Computed values

compound & space group & system & theory & calculated electronic band gap [eV] & measured \\
\hline
Hf2AuAl3 & R-3m & - & LDA & 0.00 & - \\
Ga4N & Pm-3m & on the lattice of Fe4N & GGA-PBE & 0.00 & - \\
marcasite-type nickel diantimonide & - & biaxially strained by +1.6% in the (010) plane & r²SCAN+rVV10 & 0.00 & - \\
monoclinic ordered In0.75Ga0.25Te0.25Se0.75 & #8 & - & optB86b-vdW & 0.23 & - \\
rock-salt PbSe & Fm-3m & - & GW (G0W0@PBE) & 0.71 & band gap 0.27 eV (powder, diffuse reflectance) \\
orthorhombic PtGe2 (platinum digermanide) & #58 & biaxially strained by -1% in the (001) plane & r²SCAN & 0.00 & unstrained PtGe2 (Pnnm): band gap 0 eV (metallic, no gap) \\
rhombohedral ordered Mg0.5Zn0.5O & #160 & - & HSE06+D3(BJ)-ATM+SOC & 3.38 & Mg0.5Zn0.5O (alloy): band gap 4.5 eV (film, metastable solid solution) \\
monoclinic MgSbF5 & #14 & - & PBE+D3 & 4.22 & - \\